According to revTPSS, the (11-20) surface of ZrBeSi in P63/mmc (5.6 Å film) has an electron work function of 4.37 eV. At the DFT (r2SCAN) level, a 2D sheet of VCr$_2$Se$_2$Te$_4$ shows a total magnetic moment per atom of 0.68 Bohr magnetons per atom. At the DFT (LDA) level, a (10$\bar{1}$0) slab of hexagonal BaTl$_2$ in P6$_3$/mmc (slab thickness = 13.6 Å) shows an electronic density of states near the Fermi level (within about 0.2 eV) of 0.841 states/eV per atom. According to PET-OMat-S (machine-learned potential), monoclinic In$_6$As$_5$P in Cm has a Debye temperature Θ$_D$ from the average sound velocity of 245.2 K. At the rev-vdW-DF2 level, S substituting for Br in InBr in Cmcm (1 in 12) shows a substitutional energy of 1.36 eV. At the DFT-PBEsol level, monoclinic FePd$_5$ in Cm shows an average volume per atom of 14.2 Å³/atom. According to HSE06+D3(BJ), a (100) slab of orthorhombic ordered In$_{0.5}$Ga$_{0.5}$Sb in Pmn2$_1$ (slab thickness = 8.9 Å) has an ionization energy of 5.14 eV. At the rev-vdW-DF2 level, a neutral vacancy on the Ni sublattice in melonite (NiTe$_2$) (27-atom supercell) shows an electronic density of states near the Fermi level (within about 0.4 eV) of 0.573 states/eV per atom. According to PBE+D3(BJ), a (11-20) film of AlBN2 (about 9 Å thick ({110} on the underlying cubic axes), with P for the outermost N) has an electron affinity of 3.59 eV. At the DFT-PBEsol level, the (110) surface of ZnTe in F-43m (8.7 Å film) shows an ionization energy of 5.27 eV. In experiments on it, the ionisation energy is 5.76 eV ((110) face). At the HSE06@PBE level, a sheet of beta-GaSe in P63/mmc (2 layers) shows a calculated energy gap of 2.36 eV. In the lab, GaSe (P63/mmc) shows a band gap of 2.3 eV (film, 3 layers, 77 K, scanning tunnelling spectroscopy). According to WC, a (010) slab of orthorhombic ReCoP in Pnma (slab thickness = 7.6 Å) has an electronic density of states near the Fermi level (within about 0.2 eV) of 0.934 states/eV per atom. At the DFT (r2SCAN) level, a neutral vacancy on the N sublattice (site 2 of 2) in β-Si$_3$N$_4$ (42-atom supercell) shows a total magnetic moment per cell of 1 Bohr magnetons and a maximum site-projected spin moment of 0.052 Bohr magnetons. At the DFT-PBEsol level, monoclinic ordered In$_{0.25}$Ga$_{0.5}$Al$_{0.25}$Sb$_{0.25}$As$_{0.75}$ in Cm (remark: doubtful: it includes the strain energy of another functional's geometry) shows an enthalpy of mixing ΔH$_{mix}$ from the Cm end members InGa$_2$AlSb$_4$ and InGa$_2$AlAs$_4$ of 4.680 meV/atom. According to DFT (r2SCAN), a Fe atom occupying a vanadium lattice site in rhombohedral Ta$_2$VB$_6$ in R$\bar{3}$m (1 out of 4) has an electronic density of states near the Fermi level (within about 0.4 eV) of 0.328 states/eV per atom and a maximum site-projected spin moment of 3.044 Bohr magnetons. According to DFT-PBEsol, orthorhombic VTaO$_4$ in Cmmm has an average volume per atom of 10.9 Å³/atom. At the DFT-PBEsol level, a S atom occupying a Br lattice site (site 2 of 2) in monoclinic CsBrF$_4$ in C2/m (1 out of 4) shows a total magnetic moment per cell of 1 Bohr magnetons and a maximum site-projected spin moment of 0.393 Bohr magnetons. At the r2SCAN+rVV10 level, a 2D sheet of monoclinic HfTaTe$_4$ in P2/m (number of layers: 1) shows an electronic density of states near the Fermi level (within about 0.2 eV) of 0.503 states/eV per atom. At the HSE06@PBE level, a (110) slab of orthorhombic CaSeO$_3$ in Pnma (slab thickness = 7.8 Å) shows an ionization energy of 7.07 eV. At the DFT-PBEsol level, tetragonal YSiGeTaO$_8$ in I$\bar{4}$ (remark: doubtful) shows a mean interatomic distance between germanium and its 4 nearest neighbouring atoms of 1.778 Å. At the DFT-PBEsol level, Li3Al2GaO6 in C2/m shows a Voigt–Reuss–Hill shear modulus of 145.9 GPa, a Young's modulus E in the Hill approximation of 349.0 GPa, an ω$_{max}$(Γ) of the simulation cell of 746.6 1/cm and an enthalpy of mixing ΔH$_{mix}$ from the P4/mmm end members LiGaO$_2$ and LiAlO$_2$ of 3.930 meV/atom. According to SevenNet-0 (machine-learned potential), rhombohedral Ni$_2$O$_3$ in R$\bar{3}$c has a B$_0$ of 132 GPa. At the DFT (r2SCAN) level, the (11-20) surface of MgZnSe2 in R3m (8.1 Å film) (remark: doubtful: it includes the strain energy of another functional's geometry) shows a surface energy of 0.46 J m⁻². According to DFT (r2SCAN), ThCu2 in P6/mmm has an average volume per atom of 19.2 Å³/atom. In the lab, it shows a volume of 19.29 Å³/atom (diffraction). According to DFT (r2SCAN), a neutral Mg-on-S antisite defect in orthorhombic MgSO$_4$ in Cmcm (36 atoms per supercell, pure elements as reference) (remark: doubtful: the run may have ended in a false, metastable or unconverged electronic or spin state) has a formation enthalpy of 7.12 eV. According to DFT-PBE, tetragonal RbCd$_2$Hg$_2$As$_3$ in P$\bar{4}$m2 has an enthalpy of formation of -0.07 eV atom⁻¹. According to DFT (r2SCAN), a (100) slab of orthorhombic ordered Si$_{0.5}$Sn$_{0.5}$ in Pmm2 (H-passivated thin film, t = 6.4 Å) has an ionization energy of 4.86 eV. At the r2SCAN+rVV10 level, monoclinic AgCu$_2$Sn in P2$_1$/m shows an electronic density of states near the Fermi level (within about 0.4 eV) of 0.238 states/eV per atom. At the DFT (r2SCAN) level, neutral O at an interstitial site in trigonal Sn$_2$SiGe$_3$ in P3m1 (24-atom supercell) shows an electronic density of states near the Fermi level (within about 0.4 eV) of 0.039 states/eV per atom. According to HSE06+D3(BJ), gamma-AlH$_3$ has a calculated energy gap of 4.29 eV. As measured, AlH3 (R-3c) has an optical gap of 3.72 eV (powder, UV-vis diffuse reflectance absorption edge). According to DFT (r2SCAN), aluminum incorporated on the silicon sublattice (AlSi) in tetragonal Pd2CeSi2 in I4/mmm (under -1.6% of biaxial strain in the (001) plane, 1 in 10) (remark: doubtful: it includes the strain energy of another functional's geometry) has a substitutional energy of 0.30 eV. According to DFT (LDA), a two-dimensional crystal of monoclinic In6TeSSe4 in Cm (1 layer) (remark: doubtful) has an ionization energy of 5.93 eV.